Computed values

compound	symmetry	case	experiment	method	result
W3NbS4Te4	P3m1	-	-	PBE+D3(BJ)	lattice constant a 3.349 Å; lattice constant c 25.55 Å; density 8.585 g/cm³; mean distance to the nearest neighbour 2.533 Å
NaZnP	P4/nmm	-	a = 4.066 Å	GGA-PBEsol	lattice constant a 4.008 Å; lattice constant c 6.847 Å; density 3.604 g/cm³; mean distance to the nearest neighbour 2.637 Å; shortest distance from P to its first shell of neighbours 2.474 Å; longest distance from P to its first shell of neighbours 2.474 Å
NiPt3Pd2Au2	Fmm2	+0.75% biaxial strain in the (010) plane	-	GGA-PBE	lattice constant a 5.577 Å; lattice constant b 9.330 Å; lattice constant c 9.710 Å; density 16.44 g/cm³; mean distance to the nearest neighbour 2.754 Å; shortest distance from Ni to its first shell of neighbours 2.712 Å
Mn3Ni2Ga7	C2/c	-	-	GGA-PBE	lattice constant a 8.600 Å; lattice constant b 9.531 Å; lattice constant c 8.893 Å; β of the conventional cell 93.40 °
defect chalcopyrite ZnGa2Se4	-	-	a = 5.496, c = 10.99 Å (defect chalcopyrite, 298 K, structure assignment uncertain), density = 5.21 g/cm³ (defect chalcopyrite, structure type marked uncertain)	GGA-PBEsol	lattice constant a 5.505 Å; lattice constant c 10.87 Å; density 5.252 g/cm³; mean distance to the nearest neighbour 2.427 Å
In3GaAl2N6	Cm	ε_biax = +1% in the (100) plane	-	GGA-PBE	lattice constant a 12.30 Å; lattice constant b 3.381 Å; lattice constant c 8.108 Å; density 5.643 g/cm³; mean distance to the nearest neighbour 2.002 Å; shortest distance from Al to its first shell of neighbours 1.895 Å
hexagonal-diamond Ge	P63/mmc	ε_[11-20] = +1%, uniaxial	Ge (P63/mmc): a = 3.986, c = 6.577 Å (nanostructure, synchrotron X-ray diffraction); unstrained Ge (diamond, Fd-3m): density = 5.32 g/cm³ (298 K)	GGA-PBE	lattice constant a 4.061 Å; lattice constant c 6.679 Å; density 5.029 g/cm³; mean distance to the nearest neighbour 2.491 Å; shortest distance from Ge to its first shell of neighbours 2.491 Å; longest distance from Ge to its first shell of neighbours 2.506 Å
In6AlAs4Sb3	R3m	-	-	GGA-PBE	lattice constant a 4.473 Å; lattice constant c 76.69 Å; density 5.176 g/cm³; mean distance to the nearest neighbour 2.697 Å; shortest distance from As to its first shell of neighbours 2.670 Å; longest distance from As to its first shell of neighbours 2.719 Å
SrCo2ZrO6	P4/mmm	-	-	GGA-PBEsol	lattice constant a 3.646 Å; lattice constant c 7.533 Å; density 6.511 g/cm³; mean distance to the nearest neighbour 1.986 Å; shortest distance from O to its first shell of neighbours 1.855 Å; longest distance from O to its first shell of neighbours 1.887 Å
SnC	P63mc	started as P63mc	-	r²SCAN	lattice constant a 3.568 Å; lattice constant c 17.49 Å; density 6.753 g/cm³; mean distance to the nearest neighbour 2.185 Å; shortest distance from Sn to another atom 2.184 Å
Mo2V2S7Se	Pm	-	-	PBE+D3(BJ)	lattice constant a 5.472 Å; lattice constant b 3.161 Å; lattice constant c 11.90 Å; density 4.819 g/cm³; mean distance to the nearest neighbour 2.379 Å; β of the conventional cell 90.02 °
Pd2Ni2GeSi	P-6m2	-	-	GGA-PBE	lattice constant a 4.051 Å; lattice constant c 5.567 Å; density 9.046 g/cm³; mean distance to the nearest neighbour 2.462 Å